Formula  Symmetry  System  Functional  Remark  Result  experiment
Na2CdZrO4  I-4  -  GGA-PBEsol  -  lowest Γ-point phonon frequency excluding acoustic modes (imaginary reported as negative) 119.5 cm^-1; average high-frequency dielectric constant 3.339; static refractive index n(0) averaged over directions 1.827; birefringence n∥ − n⊥ relative to the optic axis 0.066  -
tetragonal YLuNb2O8  I-4  -  WC  -  ΔHf -3.39 eV atom⁻¹  -
orthorhombic Ba4SeTe3  Pmmm  at 1.5 GPa  r²SCAN  without LO-TO splitting  maximum zone-center phonon frequency (no LO-TO splitting) 127 cm^-1  -
tetragonal Ir2PtNi  I-4m2  (001) plane strained biaxially by +1.5%  rMS-RPBEl  -  electronic DOS in a window of about ±0.2 eV centered on the Fermi energy 1.171 states/eV per atom; ⟨vF⟩ 3.361 10⁵ m/s; energy difference ΔE with respect to the unstrained lattice 9.294 meV atom⁻¹; average of the two in-plane principal stresses (tension taken as positive) 7.050 GPa  -
tetragonal LaGe2TaO8  I-4  -  HSE06  doubtful: it includes the strain energy of another functional's geometry  ΔHf -2.44 eV atom⁻¹  -
monoclinic CaZnSn  C2/m  -  optB88-vdW  doubtful: it includes the strain energy of another functional's geometry  ΔHf -0.51 eV atom⁻¹  -
trigonal Mg5ZnO6  P-3m1  (0001) plane strained biaxially by +2.25%  revM11  -  calculated band gap Eg 11.23 eV  -
orthorhombic Mg2TiO4  Imma  -  r²SCAN  -  ΔHf -3.14 eV atom⁻¹  Mg2TiO4 (Fd-3m): formation enthalpy -2164 kJ/mol, or -3.2041 eV/atom (298 K)
cubic Sr3GaO  Pm-3m  -  HSEsol  -  volume per atom 26.4 Å³/atom  -
trigonal Pb5SnSe3Te3  P3m1  -  HSE06  -  lowest Γ-point phonon frequency excluding acoustic modes (imaginary reported as negative) -35.66 cm^-1  -
monoclinic Mn2Fe  C2/c  -  PET-OMat-S (machine-learned potential)  -  volume per atom 10.6 Å³/atom  -
InTaO4  I41md  -  GGA-PBEsol  without LO-TO splitting  maximum zone-center phonon frequency (no LO-TO splitting) 818 cm^-1  InTaO4 (P2/c): highest zone-centre phonon 829 cm⁻¹ (powder, Raman scattering)